monoclinic LaYTa2O8 in C2, No. 5 was studied in DFT-PBEsol, where its CBM effective mass equals 1.32 m₀. Within DFT (LDA), orthorhombic NiCu in Cmmm, No. 65 (remark: doubtful: the k-mesh, or the interpolation on it, may be too coarse) is found to have a N(E) within ~0.2 eV of E_F of 0.851 states/eV per atom and an average band velocity magnitude at E_F of 3.371 10⁵ m/s. Within DFT-PBE, rutile GeO2 in P42/mnm, No. 136 ((001) in-plane biaxial strain of +1%) (remark: doubtful) is found to have an orientationally averaged electronic relative permittivity ε_r,∞ of 4.606 and a long-wavelength index of refraction (isotropic average) of 2.146. Experimentally, unstrained GeO2 (P42/mnm) has an electronic permittivity of 4.1 (in the basal plane). Experimentally, unstrained GeO2 (tetragonal, rutile, P42/mnm) has a refractive index of 2.05. Tl6SiGeF14 in Cmmm (-1.2% biaxial strain in the (100) plane) was studied in DFT-r2SCAN, where its distance from silicon to the furthest atom in its first coordination sphere equals 1.701 Å and its ε_zz (z normal to the (100) plane) equals 1.149 %. TaRuIrCo in Pmmm (+0.8% uniaxial strain along [100]) was studied in DFT-r2SCAN, where its N(E) within ~0.2 eV of E_F equals 0.796 states/eV per atom, its average band velocity magnitude at E_F equals 4.050 10⁵ m/s, its E_strained − E_unstrained equals 0.628 meV atom⁻¹ and its σ (uniaxial, tension positive) equals 1.888 GPa. Within optB88-vdW, hexagonal MoP in P-6m2, No. 187 ((0001) in-plane biaxial strain of +1.2%) (remark: without LO-TO splitting) is found to have a highest optical phonon frequency at Γ of 387 cm-1. Experiment gives unstrained MoP (P-6m2) a highest zone-centre phonon of 409 cm⁻¹ (single crystal, Raman at room temperature). Within DFT-r2SCAN, triclinic SnGeSi2O8 in P1, No. 1 is found to have a distance from oxygen to the furthest atom in its first coordination sphere of 1.955 Å. Within TPSS, hexagonal Ge3Hf3N8 in P-6, No. 174 ((0001) in-plane biaxial strain of -1%) is found to have a calculated minimum direct energy gap of 1.688 eV. HfSiO4 in C2 (on the lattice of GeSiO4) was studied in DFT-r2SCAN, where its calculated minimum direct energy gap equals 5.364 eV. Within DFT-PBEsol, trigonal Ag2InScO4 in P-3m1, No. 164 ((0001) in-plane biaxial strain of -1%) is found to have a cell volume per atom of 13.8 Å3/atom. tetragonal Sn3CGe2 in I-4m2, No. 119 was studied in DFT-PBE, where its density ρ equals 5.723 g/cc, its avg. NN distance r_NN equals 2.486 Å, its cell length a equals 4.106 Å, its lattice constant c equals 17.68 Å and its avg. 1NN shell distance (Sn site) equals 2.486 Å. Within GFN1-xTB (tight binding), trigonal SnSi3 in P3m1, No. 156 (+0.8% uniaxial deformation along [11-20]) (remark: without LO-TO splitting) is found to have a highest optical phonon frequency at Γ of 446 cm-1. Within PET-MAD-S 1.6 (machine-learned potential), TiNbCo4 in F-43m (-3% biaxial strain in the (110) plane) is found to have a cell volume per atom of 11.6 Å3/atom. Within DFT-r2SCAN, tetragonal Zr2CrB2 in P4/mbm, No. 127 (lattice parameters set to Nb2CrB2 values) is found to have a magnetic moment of 0.30 μB/atom. Within DFT-PBE, a sheet of WMoS3Se (remark: doubtful) is found to have an electron affinity of 3.80 eV. Within LDA+U, hexagonal Fe2Se3O9 in P63/m, No. 176 (-1.5% uniaxial deformation along [0001]) (remark: not the ground state) is found to have a largest local spin magnetic moment μ_spin of 4.102 Bohr magnetons. Within GFN1-xTB (tight binding), tetragonal InGa2Al2As5 in I-4m2, No. 119 ((001) in-plane biaxial strain of +2%) is found to have an E_strained − E_unstrained of 3.543 meV atom⁻¹ and an average in-plane stress (tensile positive) of 1.167 GPa. Within HSE06@PBE, rock-salt GaN in Fm-3m, No. 225 (-0.8% uniaxial deformation along [111]) is found to have a calculated minimum direct energy gap of 3.436 eV. Experimentally, unstrained GaN (wurtzite, P63mc) has a band gap of 3.3 eV. Within DFT-PBE, rhombohedral TaVMo2O11 in R3m, No. 160 (lattice parameters set to TaNbMo2O11 values) is found to have a calculated energy gap of 1.24 eV. monoclinic Ga4Al2PAs5 in Cm, No. 8 ((100) in-plane biaxial strain of +1.5%) was studied in DFT-r2SCAN, where its harmonic average of the effective mass of holes over crystal directions equals 0.186 m₀. rock-salt ZnO ((001) in-plane biaxial strain of +4.5%) was studied in DFT (LDA), where its cell volume per atom equals 9.8 Å3/atom. When unstrained ZnO (P63mc) is measured, the volume is 11.90 Å³/atom (293 K, diffraction). rhombohedral AuInO2 in R-3m, No. 166 ([11-20] axis strained by -3%, remaining dimensions unchanged) was studied in DFT-r2SCAN, where its E_strained − E_unstrained equals 8.547 meV atom⁻¹ and its σ (uniaxial, tension positive) equals -6.021 GPa. Within DFT-r2SCAN, trigonal Ga3Al3As5Sb in P3m1, No. 156 ((0001) in-plane biaxial strain of -1%) is found to have a lowest zone-center optical phonon frequency (negative if imaginary) of 38.95 cm-1. NbZrC2 in P4/nmm was studied in DFT-PBE (remark: doubtful: it includes the strain energy of another functional's geometry), where its formation energy from the elements equals -0.77 eV per atom. orthorhombic Ga3AlN4 in Amm2, No. 38 was studied in DFT (LDA), where its CBM effective mass equals 0.21 m₀. monoclinic La4PdCoO8 in C2/m, No. 12 was studied in DFT-PBE, where its density ρ equals 6.660 g/cc, its avg. NN distance r_NN equals 2.147 Å, its cell length a equals 13.49 Å, its b lattice parameter equals 3.915 Å, its lattice constant c equals 8.124 Å and its angle β between the conventional lattice vectors a and c equals 99.53 degrees. Within DFT (LDA), monoclinic Mg4CdNiO6 in P2/m, No. 10 is found to have a density ρ of 5.263 g/cc, an avg. NN distance r_NN of 2.077 Å, a cell length a of 5.194 Å, a b lattice parameter of 2.999 Å, a lattice constant c of 7.379 Å and an angle β between the conventional lattice vectors a and c of 90.18 degrees. monoclinic In3Ga3N4Sb2 in Cm, No. 8 ((100) in-plane biaxial strain of +1.5%) was studied in DFT-PBEsol, where its average in-plane stress (tensile positive) equals 1.881 GPa. Within DFT-PBEsol, tetragonal SnSi4C5 in I-4, No. 82 is found to have a bulk modulus K of 202 GPa. Co3NiSi8 in R-3m was studied in GFN1-xTB (tight binding), where its cell volume per atom equals 13.9 Å3/atom. cubic RbPbI3 was studied in MACE-MPA-0+D3(BJ) (machine-learned potential), where its lowest zone-center optical phonon frequency (negative if imaginary) equals -36.74 cm-1. Within DFT-PBEsol, Cu2CeYSe4 in C2/m is found to have a formation energy from the elements of -1.09 eV per atom.